First-principles data

## SnMgO2, sheet
PBE results
remark: doubtful
electron affinity χ: 1.29 eV

## rhombohedral Ru4GeSi3 [R3, #146], (0001) biaxial strain, ε = -4.5%
PBEsol results
mean atomic volume: 12.5 Å³/atom

## WPtS4, sheet
PBE results
ΔHf: -0.36 eV/atom

## monoclinic TiNbAl4 [P2, #3]
PBE results
remark: doubtful: the result may have an error that comes from the set-up or the analysis
average distance from the Ti site to the atoms in its nearest-neighbour shell: 2.885 angstrom

## Al2NP [R3m]
PBE+D3 results
remark: doubtful: the k-mesh, or the interpolation on it, may be too coarse
B0: 113 GPa

## cubic Mo3Pt [Pm-3m, #221]
PBE results
remark: doubtful
mean carrier speed at the Fermi energy: 5.895 10⁵ m/s

## wurtzite ZnO [P6_3mc, #186], +0.8% [1-100] uniaxial strain
MACE-MPA-0 (machine-learned potential) results
mean atomic volume: 12.4 Å³/atom
experiment: unstrained ZnO (P63mc): volume = 11.90 Å³/atom (298 K, diffraction)

## ZrNbN2 [P-6m2]
SCAN results
DOS near EF (about ±0.2 eV): 0.383 states/eV per atom
mean carrier speed at the Fermi energy: 4.238 10⁵ m/s

## HgCd2SeTe2 [I-4m2]
PET-OMat-S (machine-learned potential) results
stiffness matrix element C44: 20.53 GPa
isotropic Poisson ratio (VRH): 0.329
longitudinal wave velocity of the polycrystalline aggregate: 3.021 km s⁻¹
polycrystalline shear wave velocity: 1.526 km s⁻¹
θD^el: 156.7 K

## In2PSb [R3m], -1.5% uniaxial strain along [0001]
PBEsol results
mean atomic volume: 29.4 Å³/atom

## Pt3Au [Pm-3m]
PET-OMAD-S (machine-learned potential) results
remark: without LO-TO splitting
highest Γ-point phonon frequency: 186 cm-1

## monoclinic Mg2GeSiO6 [Cc, #9], +2.4% [010] uniaxial strain
TPSS results
me*: 0.44 mₑ

## cubic CuAl [Pm-3m, #221]
PET-OMAD-S (machine-learned potential) results
ΔHf: -0.16 eV/atom
experiment: CuAl (C2/m): formation enthalpy = -9.8 kcal/mol (298 K)

## trigonal Sr3ZnNb2O9 [P-3m1, #164]
MACE-MPA-0+D3(BJ) (machine-learned potential) results
ΔHf: -2.89 eV/atom

## LiNbO3 [P4mm]
PBE results
ΔHf: -2.54 eV/atom
experiment: LiNbO3 (R3c): formation enthalpy = -1338 kJ/mol, or -2.774 eV/atom

## MoO2, sheet
optB88-vdW results
electron affinity χ: 6.13 eV

## Tl2VO2F [C2/m]
r²SCAN results
magnetic moment per atom: 0.00 μB per atom

## tetragonal Sn2TiTaO6 [P4/mmm, #123]
SCAN results
remark: doubtful: it includes the strain energy of another functional's geometry
ΔHf: -2.29 eV/atom

## Cd4SSeTe2 [Pm]
r2SCAN+rVV10 results
mean distance between the cadmium site and the 6 closest atoms: 2.919 angstrom

## orthorhombic Nb2WCrN4 [Fmm2, #42]
PBEsol results
magnetic moment per atom: 0.15 μB per atom

## cubic BaSrHf2O6 [Fm-3m, #225]
PBE results
me*: 0.49 mₑ

## orthorhombic CoNbSi2 [Pmmm, #47]
PBE results
DOS near EF (about ±0.2 eV): 0.761 states/eV per atom
mean carrier speed at the Fermi energy: 3.039 10⁵ m/s

## monoclinic Ge4SSe7 [C2, #5], (010) biaxial strain, ε = +1.5%
PET-OMat-S+D3(BJ) (machine-learned potential) results
remark: doubtful: it relaxed to a cell whose proportions differ from the given one's by over 8%
ΔE vs. the undeformed cell: 1.946 meV atom⁻¹
direction-averaged in-plane stress σip (positive for tension): 0.782 GPa

## Ge2N2Te, sheet
PBEsol results
remark: doubtful
DOS near EF (about ±0.2 eV): 0.579 states/eV per atom